Computed values

With r2SCAN+D3(BJ)-ATM, we obtain for double perovskite Cs₂NaInBr₆ an atomic volume of 34.2 Å³/atom.
With DFT (PBEsol), we obtain for Ta₄GaGeC₂ (#187) (remark: without LO-TO splitting) a highest optical phonon frequency at Γ of 672 cm-1.
With r2SCAN meta-GGA, we obtain for VIr₃ (#221) a ΔH_f of -0.53 eV per atom.
Calculations on Si₅C (#156) ((0001) plane strained biaxially by +1.6%) with HSE06 hybrid DFT yield a calculated band gap E_g of 0.00 eV.
Calculations on MgCu2SiS3Se (Cm) with HISS+SOC yield a bulk elastic modulus of 74 GPa.
With DFT (PBEsol), we obtain for K₂CdSnS₄ (#121) (at p = 4.5 GPa) an atomic volume of 21.8 Å³/atom.
With HSEsol, we obtain for K2PdCl4 (P4/mmm) a calculated band gap E_g of 3.08 eV. Experimentally, it has an optical gap of 1.83 eV (single crystal, 8 K, optical absorption).
Calculations on CaYNO (P4/mmm) with MACE-MPA-0 (machine-learned potential) yield an atomic volume of 14.5 Å³/atom.
Calculations on Ti₂S₃ (#12) with PBEsol+DMFT yield a max. long-lived d moment (PM state) of 0.208 Bohr magnetons, a largest instantaneous d-electron local moment of 1.546 Bohr magnetons and a mass enhancement m*/m of 1.257.
Calculations on MgZn₃S₄ (#215) with r2SCAN+D4 (remark: without LO-TO splitting) yield a highest optical phonon frequency at Γ of 371 cm-1.
Calculations on MoGaN2 (P3m1) with HSE06 hybrid DFT yield a calculated band gap E_g of 0.00 eV.
Calculations on PbCO₂Cl (#12) with r2SCAN meta-GGA yield a shortest Pb nearest-neighbour distance of 2.505 Å and a distance from Pb to its farthest first-shell neighbor of 2.736 Å.